{"formula": "L21 NbRu2Al", "xc": "r2SCAN", "unit cell dimension a [Å]": 6.154, "ρ_calc [g/cc]": 9.177, "avg. NN distance rNN [Å]": 2.665, "measured": "a = 6.135 Å (diffraction)"}
{"formula": "Fr6H2BrCl3", "sg": "Cm", "xc": "r2SCAN", "unit cell dimension a [Å]": 25.95, "cell parameter along the b axis [Å]": 4.943, "c-axis lattice parameter [Å]": 8.566, "ρ_calc [g/cc]": 4.888, "avg. NN distance rNN [Å]": 3.454, "cell angle beta (conventional cell) [°]": 109.3}
{"formula": "BaSr3Zn2", "sg": "P4mm", "case": "-1% uniaxial strain along [001]", "xc": "r2SCAN", "unit cell dimension a [Å]": 4.003, "c-axis lattice parameter [Å]": 14.46, "ρ_calc [g/cc]": 3.806, "avg. NN distance rNN [Å]": 3.383, "distance from strontium to the closest atom in its first coordination shell [Å]": 3.345, "largest Sr–ligand distance in the first coordination shell [Å]": 4.398}
{"formula": "CuGa2AsS2", "sg": "I-4m2", "xc": "HSE06", "unit cell dimension a [Å]": 3.857, "c-axis lattice parameter [Å]": 16.36, "ρ_calc [g/cc]": 4.668, "avg. NN distance rNN [Å]": 2.348, "distance from sulfur to the closest atom in its first coordination shell [Å]": 2.332}